## trigonal Pb₄SSe₂Te (P3m1, no. 156)
PBEsol results
volume: 36 Å^3/atom

## cubic Ga₄ZnCdO₈ (F4̄3m, no. 216), uniaxial [110] strain of -2.4%
MACE-MPA-0+D3(BJ) (machine-learned potential) results
volume: 11 Å^3/atom

## monoclinic SnVS₄ (P2/m, no. 10), uniaxial [001] strain of +0.8%
LDA results
volume: 19 Å^3/atom

## Ta2NbSe2Te4 (Cm), +1.5% uniaxial strain along [001]
optB88-vdW results
volume: 27 Å^3/atom

## monoclinic In₂BAl₃N₆ (Cm, no. 8)
PBEsol results
volume: 11 Å^3/atom

## hexagonal MgBa₂S₃ (P6̄, no. 174)
PBE results
volume: 37 Å^3/atom

## monoclinic MoWS₃Se (Cm, no. 8), (100) plane strained biaxially by -3%
PET-MAD-S 1.6+D3(BJ) (machine-learned potential) results
volume: 18 Å^3/atom

## tetragonal BaO2 (I4/mmm), +1% biaxial strain in the (110) plane
MACE-MPA-0 (machine-learned potential) results
volume: 18 Å^3/atom
observed: unstrained BaO2 (I4/mmm): volume = 16.33 Å³/atom (diffraction)

## trigonal Cu₂AgIn (P3̄m1, no. 164)
WC results
volume: 16 Å^3/atom

## orthorhombic Cd₁₀LaBa (Pmmm, no. 47)
PBEsol results
volume: 25 Å^3/atom

## orthorhombic SnSi₃O₈ (Immm, no. 71), (010) plane strained biaxially by +3%
r2SCAN+D3(BJ)-ATM results
volume: 9 Å^3/atom

## hexagonal Ga₅Mg (P6̄m2, no. 187)
LDA results
volume: 18 Å^3/atom